Crystal & Space group & System & expt. & Method & Result \\
\hline
Cs2Au2I3Cl3 & Fmm2 & -1.2% uniaxial strain along [001] & - & GGA-PBE & a-axis lattice constant 11.67 Å; b-axis lattice constant 11.73 Å; c-axis length 11.39 Å; density 4.889 g/cc; mean nearest-neighbour (NN) spacing 2.778 Å; shortest Au–X distance (X in the first shell) 2.325 Å \\
monoclinic Cd4SeSTe2 & Pm & under biaxial strain of -2.4% in the (001) plane & - & r2SCAN meta-GGA & a-axis lattice constant 7.096 Å; b-axis lattice constant 4.335 Å; c-axis length 7.899 Å; density 5.577 g/cc; mean nearest-neighbour (NN) spacing 2.635 Å; shortest S–X distance (X in the first shell) 2.530 Å \\
orthorhombic NiSi & Pmmn & - & a = 3.021 Å (synchrotron powder XRD, on the paper's own axes); NiSi (Pnma): density = 5.927 g/cm³ (X-ray) & GGA-PBEsol & a-axis lattice constant 2.945 Å; b-axis lattice constant 3.281 Å; c-axis length 4.678 Å; density 6.376 g/cc; mean nearest-neighbour (NN) spacing 2.334 Å; shortest Ni–X distance (X in the first shell) 2.334 Å \\
Mo3ReS8 & Pmm2 & -0.5% uniaxial strain along [100] & - & PBE+D3(BJ) & a-axis lattice constant 3.117 Å; b-axis lattice constant 12.05 Å; c-axis length 5.455 Å; density 5.920 g/cc; mean nearest-neighbour (NN) spacing 2.390 Å; shortest Mo–X distance (X in the first shell) 2.395 Å \\
monoclinic Ge2Sb2Se2Te3 & Cm & under biaxial strain of +1.5% in the (001) plane & - & GGA-PBE & a-axis lattice constant 13.63 Å; b-axis lattice constant 6.153 Å; c-axis length 9.324 Å; density 5.421 g/cc; mean nearest-neighbour (NN) spacing 2.720 Å; shortest Ge–X distance (X in the first shell) 2.561 Å \\
Ga2AlAs3 & Imm2 & -1.5% biaxial strain in the (001) plane & - & r2SCAN meta-GGA & a-axis lattice constant 3.954 Å; b-axis lattice constant 11.85 Å; c-axis length 5.741 Å; density 4.830 g/cc; mean nearest-neighbour (NN) spacing 2.441 Å; shortest Al–X distance (X in the first shell) 2.441 Å \\
tetragonal TiPbO3 & - & - & a = 3.904, c = 4.157 Å (295 K, experimental ambient value quoted from Joseph et al.), density = 7.82 g/cm³ (macedonite, tetragonal, natural mineral) & GGA-PBEsol & a-axis lattice constant 3.875 Å; c-axis length 4.207 Å; density 7.968 g/cc; mean nearest-neighbour (NN) spacing 1.996 Å; shortest Ti–X distance (X in the first shell) 1.773 Å; maximum first-shell bond length around titanium 1.970 Å \\
monoclinic VTiO4 & Pc & under biaxial strain of -1.5% in the (010) plane & - & GGA-PBEsol & a-axis lattice constant 5.333 Å; b-axis lattice constant 4.640 Å; c-axis length 5.318 Å; density 4.539 g/cc; mean nearest-neighbour (NN) spacing 1.870 Å; shortest Ti–X distance (X in the first shell) 1.884 Å \\
lacunar spinel GaMo4Se8 & - & - & a = 10.178 Å (300 K, diffraction) & GGA-PBEsol & a-axis lattice constant 10.12 Å; density 6.957 g/cc; mean nearest-neighbour (NN) spacing 2.438 Å \\
orthorhombic Hf2LaNaO6 & Amm2 & - & - & r2SCAN meta-GGA & a-axis lattice constant 8.223 Å; b-axis lattice constant 5.727 Å; c-axis length 5.765 Å; density 7.522 g/cc; mean nearest-neighbour (NN) spacing 2.139 Å \\
VNiCd & Amm2 & - & - & GGA-PBE & a-axis lattice constant 8.721 Å; b-axis lattice constant 5.229 Å; c-axis length 8.530 Å \\
BaMn2O4 & Cmcm & - & - & PBE+U & a-axis lattice constant 8.595 Å; b-axis lattice constant 23.28 Å; c-axis length 4.152 Å \\
Na4Mn2O5 & Fddd & - & a = 5.721, b = 9.425, c = 19.67 Å (diffraction, on the paper's own axes) & PBE+U & a-axis lattice constant 5.825 Å; b-axis lattice constant 9.568 Å; c-axis length 19.89 Å \\
orthorhombic Ni4CoMn3 & Cmmm & under biaxial strain of +0.8% in the (001) plane & - & GGA-PBE & a-axis lattice constant 5.339 Å; b-axis lattice constant 13.66 Å; c-axis length 2.644 Å; density 7.897 g/cc; mean nearest-neighbour (NN) spacing 2.518 Å; shortest Co–X distance (X in the first shell) 2.502 Å \\
tetragonal Fe2Sr3O5Br2 & I4/mmm & - & a = 3.955, c = 25.415 Å (diffraction) & PBE+D3(BJ) & a-axis lattice constant 3.925 Å; c-axis length 25.56 Å; density 5.183 g/cc; mean nearest-neighbour (NN) spacing 2.306 Å; shortest Sr–X distance (X in the first shell) 2.537 Å; maximum first-shell bond length around strontium 2.870 Å \\
CdZn2O3 & Cm & +2% uniaxial strain along [010] & - & GGA-PBEsol & a-axis lattice constant 12.29 Å; b-axis lattice constant 3.387 Å; c-axis length 7.906 Å; density 6.103 g/cc; mean nearest-neighbour (NN) spacing 2.001 Å; shortest Zn–X distance (X in the first shell) 1.935 Å \\
orthorhombic Ga2CdAs2 & Cmmm & - & - & DFT-LDA & a-axis lattice constant 3.738 Å; b-axis lattice constant 19.25 Å; c-axis length 2.709 Å; density 6.842 g/cc; mean nearest-neighbour (NN) spacing 2.620 Å \\
beta-SiC & - & - & a = 4.35 Å (fcc), density = 3.18 g/cm³ (whiskers, mostly beta) & GGA-PBE & a-axis lattice constant 4.379 Å; density 3.171 g/cc; mean nearest-neighbour (NN) spacing 1.896 Å; shortest Si–X distance (X in the first shell) 1.896 Å; maximum first-shell bond length around silicon 1.896 Å \\
orthorhombic InGd2SbO7 & Imma & - & - & PBE+U & a-axis lattice constant 7.416 Å; b-axis lattice constant 7.604 Å; c-axis length 10.61 Å \\
double perovskite LuLiCs2Cl6 & - & P = 1.5 GPa & LuLiCs2Cl6 (elpasolite, Fm-3m) at ambient pressure: a = 10.409 Å & GGA-PBE & a-axis lattice constant 10.33 Å; density 3.983 g/cc; mean nearest-neighbour (NN) spacing 2.795 Å; average of the 6 shortest interatomic distances from the Lu site 2.582 Å \\
GaAl2P3 & I-4m2 & - & - & GGA-PBE & a-axis lattice constant 3.895 Å; c-axis length 16.51 Å; density 2.873 g/cc; mean nearest-neighbour (NN) spacing 2.382 Å \\
tetragonal NiSi3P4 & I-42m & under biaxial strain of +1.5% in the (110) plane & unstrained NiSi3P4 (I-42m): a = 5.16, c = 10.35 Å & GGA-PBEsol & a-axis lattice constant 5.178 Å; c-axis length 10.51 Å; density 3.146 g/cc; mean nearest-neighbour (NN) spacing 2.202 Å; shortest P–X distance (X in the first shell) 2.154 Å; maximum first-shell bond length around phosphorus 2.305 Å \\
trigonal MoSiC2 & P3m1 & - & - & DFT-LDA & a-axis lattice constant 3.071 Å; c-axis length 10.91 Å; density 5.518 g/cc; mean nearest-neighbour (NN) spacing 1.900 Å; shortest C–X distance (X in the first shell) 1.868 Å; maximum first-shell bond length around carbon 2.092 Å \\
monoclinic VTa4C5 & C2/m & P = 3 GPa & - & r2SCAN meta-GGA & a-axis lattice constant 10.35 Å; b-axis lattice constant 3.114 Å; c-axis length 7.633 Å; density 12.94 g/cc; mean nearest-neighbour (NN) spacing 2.159 Å; shortest V–X distance (X in the first shell) 2.180 Å \\